Calculated properties

r²SCAN run on MnRuCoGa (R3m) (remark: doubtful) finished: net spin moment = 0.00 Bohr magnetons per atom
PET-OMAD-S (machine-learned potential) run on Pb4GeSe4Te (R3m) finished: enthalpy of formation = -0.43 eV atom⁻¹
r²SCAN run on Fe5RhPt2 (I4/mmm, No. 139), +2% (001) biaxial strain finished: DOS near E_F (about ±0.2 eV) = 0.814 states/eV per atom, spin polarization ratio near the Fermi energy = -68.03 %, maximum local spin moment = 3.101 Bohr magnetons
PBEsol+DMFT run on Co2NiCu3Sn2 (Pm), +0.5% uniaxial strain along [001] finished: computed band gap = 0.00 eV
r²SCAN run on ZnTe (P63/mmc, No. 194) finished: average volume per atom = 23.7 Å³/atom [measured: ZnTe (F-43m): volume = 28.22 Å³/atom (diffraction)]
PBE0 run on CsSbTe2 (R3m, No. 160) finished: average volume per atom = 39.2 Å³/atom
PET-OMat-S (machine-learned potential) run on CaScSb2 (I4/mmm, No. 139), biaxially strained by +3.6% in the (001) plane, cell otherwise fixed finished: E(ε) − E(0) = 19.60 meV/atom, mean in-plane stress (negative in compression) = 2.871 GPa
PBEsol run on Mo2WSi3C6 (P3m1, No. 156) finished: average volume per atom = 11.4 Å³/atom